Computed values

Formula; Space group; System; Method; Result; expt.
BaFe2S4; P6_322, #182; -; DFT-PBEsol; "cell parameter a 6.011 angstrom; lattice constant c 10.99 angstrom; mass per unit volume 3.643 g/cm³; average nearest-neighbor distance ⟨d_NN⟩ 2.323 angstrom; shortest Ba–neighbor distance in the first coordination shell 3.313 angstrom; longest Ba bond length in the first coordination shell 3.471 angstrom"; -
HfTaSe4; P2/m; +2.4% biaxial strain in the (100) plane; PBE+D3(BJ); "cell parameter a 6.033 angstrom; lattice constant b 3.648 angstrom; lattice constant c 6.344 angstrom; mass per unit volume 8.032 g/cm³; average nearest-neighbor distance ⟨d_NN⟩ 2.628 angstrom; shortest Se–neighbor distance in the first coordination shell 2.615 angstrom"; -
Hf2ZrMoN4; P3m1, #156; under 2.5 GPa pressure; DFT-PBEsol; "cell parameter a 3.030 angstrom; lattice constant c 11.34 angstrom; mass per unit volume 11.05 g/cm³; average nearest-neighbor distance ⟨d_NN⟩ 2.229 angstrom; shortest Zr–neighbor distance in the first coordination shell 2.300 angstrom; longest Zr bond length in the first coordination shell 2.319 angstrom"; -
cubic LaAlO3; Pm-3m, #221; biaxial ε_∥ = +2%, (111) plane; DFT-PBEsol; "cell parameter a 3.811 angstrom; mass per unit volume 6.422 g/cm³; average nearest-neighbor distance ⟨d_NN⟩ 2.058 angstrom; shortest O–neighbor distance in the first coordination shell 1.905 angstrom; longest O bond length in the first coordination shell 1.905 angstrom; ε_⊥ (normal to the (111) plane) -0.919 %"; "unstrained LaAlO3 (cubic, Pm-3m): a = 3.792 Å (cubic cell); unstrained LaAlO3 (pseudocubic perovskite, R-3c): density 6.51 g/cm³ (single crystal, 298 K)"
Ir3Ge7-type Mo3Sb7; -; +1.5% axial strain in the [111] direction; DFT-r2SCAN; "cell parameter a 9.645 angstrom; mass per unit volume 8.442 g/cm³; average nearest-neighbor distance ⟨d_NN⟩ 2.809 angstrom; shortest Sb–neighbor distance in the first coordination shell 2.794 angstrom; longest Sb bond length in the first coordination shell 3.114 angstrom; mean lateral strain ε_lat -0.364 %"; unstrained Mo3Sb7 (cubic Ir3Ge7-type, Im-3m): a = 9.559 Å (single crystal, X-ray diffraction)
NbMo2ReS8; Imm2, #44; -; PBE+D3(BJ); "cell parameter a 3.161 angstrom; lattice constant b 24.18 angstrom; lattice constant c 5.476 angstrom; mass per unit volume 5.773 g/cm³; average nearest-neighbor distance ⟨d_NN⟩ 2.399 angstrom; shortest S–neighbor distance in the first coordination shell 2.388 angstrom"; -
MnFePd3Ni3; Pmmm, #47; under 4.5 GPa pressure; DFT-PBEsol; "cell parameter a 3.632 angstrom; lattice constant b 3.668 angstrom; lattice constant c 7.367 angstrom; mass per unit volume 10.26 g/cm³; average nearest-neighbor distance ⟨d_NN⟩ 2.528 angstrom; shortest Pd–neighbor distance in the first coordination shell 2.521 angstrom"; -
Li3PS4; I-42m; -2% uniaxial strain along [110]; DFT-PBEsol; "cell parameter a 5.493 angstrom; lattice constant c 10.10 angstrom; mass per unit volume 1.961 g/cm³; average nearest-neighbor distance ⟨d_NN⟩ 2.188 angstrom; shortest P–neighbor distance in the first coordination shell 2.053 angstrom; longest P bond length in the first coordination shell 2.054 angstrom"; -